Within DFT (PBEsol), CrMnO4 (space group Cmmm, No. 65) (-2.25% uniaxial strain along [100]) is found to have a volume of 9.0 Å³/atom. In the lab, unstrained CrMnO4 (Cmcm) shows a volume of 12.84 Å³/atom (298 K, diffraction).
WMoSi4 (space group C2/m, No. 12) (+1.5% biaxial strain in the (001) plane) was studied in MACE-MPA-0 (machine-learned potential), where its volume equals 13.8 Å³/atom.